{"compound": "As1 O4 W1", "space_group": "I4_1/a, tetragonal", "method": "PET-OMat-S (machine-learned potential)", "remark": "without LO-TO splitting", "maximum zone-center phonon frequency (no LO-TO splitting) [1/cm]": 616}
{"compound": "Nb", "space_group": "Im-3m", "method": "revPBE", "DOS(EF) [states/eV per atom]": 1.550, "average Fermi velocity [10⁵ m/s]": 5.683}
{"compound": "Cd2 Mg1 O3", "space_group": "P-3m1, trigonal", "system": "ε_biax = +2% in the (0001) plane", "method": "DFT (PBE)", "E_strain [meV per atom]": 6.407, "⟨σ∥⟩ (tension positive) [GPa]": 4.240}
{"compound": "Cd4 Se1 Te6 Zn3", "space_group": "Cm, monoclinic", "method": "PBE+D3", "formation energy per atom [eV per atom]": -0.36}
{"compound": "Al1 Na1 Te2", "space_group": "I4/mcm, tetragonal", "system": "external pressure of 1 GPa", "method": "r2SCAN meta-GGA", "electron band mass [m_0]": 0.30}
{"compound": "rutile GeO2", "system": "ε_biax = -0.5% in the (001) plane", "method": "rigid-ion Morse (force field)", "V/N [Å³ per atom]": 9.3, "expt.": "unstrained GeO2 (P42/mnm): volume = 9.20 Å³/atom (diffraction)"}
{"compound": "ordered Cd0.75Zn0.25S0.75Se0.25", "space_group": "Pm, monoclinic", "method": "DFT (PBEsol)", "directionally averaged hole effective mass (harmonic mean) [m_0]": 0.306}
{"compound": "Li2 O4 Ti1 Zn1", "space_group": "P-6m2, hexagonal", "method": "PET-OMat-S (machine-learned potential)", "lowest q = 0 optical phonon frequency ν_opt (minus sign if imaginary) [1/cm]": 37.19}
{"compound": "Ba2TiTaO6", "space_group": "P4/mmm", "method": "DFT (PBEsol)", "DOS within ~0.2 eV of EF [states/eV per atom]": 0.214, "Voigt–Reuss–Hill shear modulus [GPa]": 110.5, "VRH-averaged elastic modulus E [GPa]": 275.6, "elastic stiffness c11 [GPa]": 353.7, "elastic stiffness c12 [GPa]": 104.6, "elastic stiffness c13 [GPa]": 100.2}
{"compound": "Bi1 Ga1 O2 Te1", "space_group": "I4mm, tetragonal", "method": "DFT-LDA", "V/N [Å³ per atom]": 16.8}
{"compound": "ordered Ge1.5Si1.5N4", "space_group": "C2, monoclinic", "method": "PBE+D3(BJ)", "electron band mass [m_0]": 0.35}
{"compound": "Ca1 Cd1 O3 Zn1", "space_group": "P3m1, trigonal", "method": "DFT (PBEsol)", "directionally averaged hole effective mass (harmonic mean) [m_0]": 0.607}
{"compound": "α-MoSi2", "system": "-1.2% uniaxial deformation along [001]", "method": "PET-MAD-S 1.6 (machine-learned potential)", "lowest q = 0 optical phonon frequency ν_opt (minus sign if imaginary) [1/cm]": 273.1}
{"compound": "rock salt AlAs", "system": "ε_biax = -3% in the (001) plane", "method": "DFT (PBEsol)", "V/N [Å³ per atom]": 17.3, "expt.": "unstrained AlAs (F-43m): volume = 22.67 Å³/atom (diffraction)"}
{"compound": "orthorhombic MgGeN2", "method": "BLYP+D3", "formation energy per atom [eV per atom]": -0.90}
{"compound": "Si2 Ta1 W1", "space_group": "P-6m2, hexagonal", "method": "DFT-LDA", "bulk modulus B0 [GPa]": 213}
{"compound": "NiCu3Al8", "space_group": "C2", "method": "SevenNet-0 (machine-learned potential)", "lowest q = 0 optical phonon frequency ν_opt (minus sign if imaginary) [1/cm]": 40.65}
{"compound": "ordered CdS0.5Te0.5", "space_group": "R3m, rhombohedral", "method": "DFT (PBEsol)", "lattice parameter a [Å]": 4.357, "cell parameter along the c axis [Å]": 42.85, "density [g/cc]": 5.439, "average nearest-neighbour interatomic distance [Å]": 2.623, "distance from tellurium to the closest atom in its first coordination shell [Å]": 2.759, "longest Te–neighbour distance in the first coordination sphere [Å]": 2.816}
{"compound": "F1 Na1 O3", "space_group": "P2_13, cubic", "method": "SevenNet-l3i5 (machine-learned potential)", "remark": "without LO-TO splitting", "maximum zone-center phonon frequency (no LO-TO splitting) [1/cm]": 1044}
{"compound": "ordered Sn0.25Ge0.5Si0.25O2", "space_group": "C2/m, monoclinic", "system": "ε_biax = -1.5% in the (001) plane", "method": "DFT-LDA", "longest Sn–neighbour distance in the first coordination sphere [Å]": 2.013, "out-of-plane strain normal to (001) [%]": 1.635}
{"compound": "Hf2 O9 Pb3 Zr1", "space_group": "Pm, monoclinic", "system": "fixed Pb3ZrTi2O9 cell", "method": "DFT (PBE)", "average nearest-neighbour interatomic distance [Å]": 2.095, "⟨dNN⟩ (Hf site, 5-fold coordination) [Å]": 2.017}
{"compound": "S3 Se1 Ti1 V1", "space_group": "P3m1, trigonal", "method": "PBE+D3(BJ)", "DOS within ~0.2 eV of EF [states/eV per atom]": 0.372, "spin polarization near the Fermi level [%]": -42.86, "maximum local spin moment [μ_B]": 0.739}
{"compound": "ordered NiSi0.25Ge0.75", "space_group": "Cm, monoclinic", "system": "-2.4% uniaxial deformation along [100]", "method": "DFT (PBEsol)", "longest Si–neighbour distance in the first coordination sphere [Å]": 2.391, "average Poisson strain [%]": 0.670}
{"compound": "VSi2", "space_group": "I4/mmm", "system": "on the lattice of WSi2", "method": "DFT-LDA", "calculated electronic band gap [eV]": 0.00, "expt.": "unstrained VSi2 (P6222): band gap = 0 eV (a metal, no gap)"}